## YbNiAl2 (Cmcm)
r²SCAN results
atomic volume: 17.6 A^3/atom
experiment: volume 17.04 Å³/atom (293 K, diffraction)

## TaWSe4 (P-6m2)
r2SCAN+D4 results
atomic volume: 21.8 A^3/atom

## La8Cu7VO24 (Pm-3m)
r2SCAN+U results
atomic volume: 11.5 A^3/atom

## Y8CN3 (R-3m)
r²SCAN results
atomic volume: 21.6 A^3/atom

## ZnGaAsS (Pmm2)
HSE06+D3 results
atomic volume: 20.8 A^3/atom

## FeBe8Ge3Si4P16 (I-4)
HSEsol results
atomic volume: 16.7 A^3/atom

## KAgBi2O4 (C2/m)
r2SCAN+rVV10 results
atomic volume: 18.9 A^3/atom

## MgCd3Te4 (P-43m)
r2SCAN+rVV10 results
atomic volume: 34.3 A^3/atom

## Pd3Bi2S2 (I213)
r²SCAN results
atomic volume: 21.1 A^3/atom

## Li8CuTa7O24 (P1)
r²SCAN results
atomic volume: 10.3 A^3/atom

## Pb15CdO16 (Cm)
HSE06+D3 results
atomic volume: 18.4 A^3/atom

## KInTe2 (I-42d)
r2SCAN+rVV10 results
atomic volume: 39.0 A^3/atom
experiment: KInTe2 (I4/mcm): volume 33.78 Å³/atom (296 K, diffraction)

## Rh2HfGa (I4/mmm)
r²SCAN results
atomic volume: 15.3 A^3/atom

## Nd3GaO6 (Cmc21)
r²SCAN results
atomic volume: 14.9 A^3/atom
experiment: volume 14.77 Å³/atom (diffraction)

## TlBiTe2 (R-3m)
r2SCAN+rVV10 results
atomic volume: 34.8 A^3/atom

## Pd7Au5 (C2/m)
OFR2 results
atomic volume: 15.7 A^3/atom

## BaPb2Cl6 (P-31m)
r2SCAN+rVV10 results
atomic volume: 34.0 A^3/atom

## Ba8Sr7RuO2(O2)15 (P1)
r²SCAN results
atomic volume: 15.8 A^3/atom

## Mo3Cr3C (Fd-3m)
GGA-PBEsol results
atomic volume: 12.2 A^3/atom

## ZnHfN2 (P3m1)
r2SCAN+rVV10 results
atomic volume: 11.9 A^3/atom

## Be35Sn(CN2)36 (I-42m)
r²SCAN results
atomic volume: 9.7 A^3/atom

## ScPtIn (P-62m)
r2SCAN+rVV10 results
atomic volume: 19.2 A^3/atom

## BiAlTeCl4 (I-4)
r²SCAN results
atomic volume: 31.9 A^3/atom
experiment: volume 30.81 Å³/atom (diffraction)

## NaCuZrSe3 (Pnma)
r²SCAN results
atomic volume: 22.5 A^3/atom